Within PBE+D3(BJ), Ta$_{2}$PdS$_{6}$ (C2/m) is found to have a lattice constant a of 11.58 Å, a lattice constant b of 3.247 Å, a lattice parameter c of 9.842 Å, a ρ of 6.532 g cm⁻³, a mean nearest-neighbour (NN) spacing of 2.401 Å and a lattice parameter β (conventional cell) of 114.8 °. In experiments on it, a = 11.787, b = 3.272, c = 9.971 Å (diffraction, on the paper's own axes).

TiVO4 (Pnc2) (-1% uniaxial strain along [001]) was studied in r²SCAN, where its lattice constant a equals 4.856 Å, its lattice constant b equals 4.523 Å, its lattice parameter c equals 5.422 Å, its ρ equals 4.540 g cm⁻³, its mean nearest-neighbour (NN) spacing equals 1.874 Å and its shortest V nearest-neighbour distance equals 1.877 Å.

rock salt cadmium sulfide was studied in PBEsol, where its lattice constant a equals 5.406 Å, its ρ equals 6.075 g cm⁻³, its mean nearest-neighbour (NN) spacing equals 2.703 Å, its shortest Cd nearest-neighbour distance equals 2.703 Å and its longest Cd–X distance (X = first-shell neighbor) equals 2.703 Å. Experimentally, it has a = 5.464 Å (powder). Experimentally, CdS (P63mc) has a density of 4.82 g/cm³ (300 K).

Within r²SCAN, wurtzite SiGe (+3% equibiaxial strain in (0001)) is found to have a lattice constant a of 4.031 Å, a lattice parameter c of 6.422 Å, a ρ of 3.701 g cm⁻³, a mean nearest-neighbour (NN) spacing of 2.429 Å, a shortest Ge nearest-neighbour distance of 2.429 Å and a longest Ge–X distance (X = first-shell neighbor) of 2.455 Å.